Calculated properties

## La6Ru3I2 [C2/m]
r²SCAN results
volume per atom: 34.8 Å³ per atom

## monoclinic BaPS3 [P21/c, no. 14]
r²SCAN results
volume per atom: 26.4 Å³ per atom
experiment: volume = 25.44 Å³/atom (diffraction)

## tetragonal Sc2PtIn [P4/mmm, no. 123]
r²SCAN results
volume per atom: 20.2 Å³ per atom

## monoclinic silver orthophosphate [C2, no. 5]
r²SCAN results
volume per atom: 13.9 Å³ per atom
experiment: Ag3PO4 (P-43n): volume = 13.68 Å³/atom (diffraction)

## orthorhombic WOs [Pnma, no. 62]
GGA-PBE results
volume per atom: 15.3 Å³ per atom

## orthorhombic CsKTe3 [Cmc21, no. 36]
r2SCAN+rVV10 results
volume per atom: 41.4 Å³ per atom

## monoclinic Mg2TaN3 [Cc, no. 9]
r²SCAN results
volume per atom: 10.4 Å³ per atom

## hexagonal ScCuGe [P-62m, no. 189]
GGA-PBE results
volume per atom: 16.4 Å³ per atom